Calculated properties

| crystal | space group | case | method | remark | result | experiment |
|---|---|---|---|---|---|---|
| (1 1 0)-oriented AlCoRhTi surface | P4mm, no. 99 | 6.4 Å film | r²SCAN | doubtful: it includes the strain energy of another functional's geometry | surface energy per unit area 1.9 J m⁻² | - |
| GaS | R3̄m, no. 166 | two-dimensional (2D) nanosheet, 1 layer | PBE+D3(BJ) | - | electron affinity χ 3.7 eV | - |
| ordered Sn₀.₂₅Si₀.₇₅ | R3m, no. 160 | As_Si center (next to 3 Si and 1 Sn), under +3% of biaxial strain in the (0001) plane ({111} on the underlying cubic axes), 1 in 21 | PBEsol | - | lattice parameter a 4.156 Å; lattice parameter c 19.54 Å; average distance from the dopant site to its 4 nearest neighbors 2.620 Å; change in cell volume per atom -0.270 % | - |
| Si4GeSn3 | Cm | Bi substituting for Ge, 1 in 4 | LDA | - | DOS near EF (about ±0.4 eV) 0.136 states/eV per atom | - |
| ordered In₀.₆₂₅Ga₀.₁₂₅Al₀.₂₅P₀.₇₅Sb₀.₂₅ | Fmm2, no. 42 | - | PET-OMat-S (machine-learned potential) | - | heat of formation -0.3 eV atom⁻¹ | - |
| rutile-type ZrO2 | P42/mnm | (100) surface, 9.7 Å film | PBE | - | surface energy per unit area 1.1 J m⁻² | ZrO2 (amorphous): mean surface energy 0.5 J/m² (surface in air, drop solution calorimetry) |
| ordered PtS₀.₅Se₁.₅ | C2/m, no. 12 | - | PBE+D3(BJ) | - | lattice parameter a 20.22 Å; b-axis length 3.725 Å; lattice parameter c 6.442 Å; mass density 9.519 g/cm^3; nearest-neighbor distance averaged over all atoms 2.468 Å; ∠(a, c) of the conventional cell 108.6 deg | - |
| Ge2SSe | P21/m | sheet, 3 layers | HSE06@PBE | - | valence band maximum below the vacuum level 4.9 eV | Ge2SSe (alloy, Pnma): ionisation energy 5.6 eV (XPS) |